wurtzite-stannite MgCu2SiS4, (100) plane strained biaxially by -0.75% by HSE06 -> unit cell dimension a 7.613 angstrom, length of lattice vector b 6.416 angstrom, c 6.148 angstrom, crystallographic density D_x 3.403 g/cm³, mean nearest-neighbour (NN) spacing 2.211 angstrom, distance from magnesium to the closest atom in its first coordination shell 2.425 angstrom; vs measured: MgCu2SiS4 (Pmn21): a = 7.563, b = 6.448, c = 6.179 Å (single crystal, single-crystal X-ray diffraction, on the paper's own axes); unstrained MgCu2SiS4 (orthorhombic, Pmn21): density = 3.392 g/cm³ (from X-ray cell)
perfluoromethane phase II, P = 3 GPa by HSE06+D3 -> unit cell dimension a 8.027 angstrom, length of lattice vector b 3.983 angstrom, c 7.745 angstrom, crystallographic density D_x 2.691 g/cm³, mean nearest-neighbour (NN) spacing 1.323 angstrom, distance from fluorine to the closest atom in its first coordination shell 1.322 angstrom; vs measured: CF4 (C2/c): a = 8.435, b = 4.32, c = 8.48 Å (diffraction, on the paper's own axes)
orthorhombic NbAu5 [Cmmm], (001) plane strained biaxially by +1% by r²SCAN -> unit cell dimension a 4.437 angstrom, length of lattice vector b 12.10 angstrom, c 3.960 angstrom, crystallographic density D_x 16.84 g/cm³, mean nearest-neighbour (NN) spacing 2.799 angstrom, distance from niobium to the closest atom in its first coordination shell 2.800 angstrom
orthorhombic Fe3Ir3Co8 [Cmmm], -1.5% axial strain in the [010] direction by GGA-PBEsol -> unit cell dimension a 3.618 angstrom, length of lattice vector b 24.45 angstrom, c 3.589 angstrom, crystallographic density D_x 12.72 g/cm³, mean nearest-neighbour (NN) spacing 2.457 angstrom, distance from iridium to the closest atom in its first coordination shell 2.516 angstrom
tetragonal ScPd4ZnGa2 [P4/mmm], P4/mmm-type order, 67% pairs of dissimilar atoms by r²SCAN -> unit cell dimension a 4.459 angstrom, c 6.077 angstrom, crystallographic density D_x 9.284 g/cm³, mean nearest-neighbour (NN) spacing 2.678 angstrom
1T-platinum disulphide [P-3m1] by HSE06+D3 -> unit cell dimension a 3.534 angstrom, c 5.120 angstrom, crystallographic density D_x 7.770 g/cm³, mean nearest-neighbour (NN) spacing 2.371 angstrom, distance from sulfur to the closest atom in its first coordination shell 2.371 angstrom, largest S–ligand distance in the first coordination shell 2.371 angstrom; vs measured: a = 3.543, c = 5.039 Å (diffraction), density = 7.66 g/cm³ (298 K)
orthorhombic Mg2AlSi2 [Immm], +1.6% axial strain in the [010] direction by r²SCAN -> unit cell dimension a 3.946 angstrom, length of lattice vector b 5.634 angstrom, c 8.147 angstrom, crystallographic density D_x 2.416 g/cm³, mean nearest-neighbour (NN) spacing 2.592 angstrom, distance from aluminum to the closest atom in its first coordination shell 2.567 angstrom
cubic IrSbTe [P213], (111) plane strained biaxially by +1% by HSE06 -> unit cell dimension a 6.431 angstrom, crystallographic density D_x 11.03 g/cm³, mean nearest-neighbour (NN) spacing 2.655 angstrom, distance from iridium to the closest atom in its first coordination shell 2.643 angstrom, largest Ir–ligand distance in the first coordination shell 2.689 angstrom, strain along the (111) plane normal -0.692 %; vs measured: unstrained IrSbTe (pyrite type, P213): a = 6.397 Å (298 K, ordered), density = 11.2 g/cm³ (298 K, ordered, X-ray density)
tetragonal BaLaO [P4/nmm] by r²SCAN -> unit cell dimension a 4.200 angstrom, c 13.66 angstrom, crystallographic density D_x 4.028 g/cm³, mean nearest-neighbour (NN) spacing 2.991 angstrom
L12 CoPt3 by r²SCAN (remark: doubtful: the run may have ended in a false, metastable or unconverged electronic or spin state) -> unit cell dimension a 3.863 angstrom, crystallographic density D_x 18.55 g/cm³, mean nearest-neighbour (NN) spacing 2.732 angstrom, distance from cobalt to the closest atom in its first coordination shell 2.732 angstrom, largest Co–ligand distance in the first coordination shell 2.732 angstrom; vs measured: a = 3.831 Å (ordered Cu3Au type)
tetragonal Cs2BaCdAs2 [P-4m2] by HSE06 -> unit cell dimension a 5.194 angstrom, c 8.542 angstrom, crystallographic density D_x 4.795 g/cm³, mean nearest-neighbour (NN) spacing 3.325 angstrom
Au4In3Sb [Fmmm] by r²SCAN -> unit cell dimension a 8.032 angstrom, length of lattice vector b 8.060 angstrom, c 11.36 angstrom, crystallographic density D_x 11.33 g/cm³, mean nearest-neighbour (NN) spacing 2.828 angstrom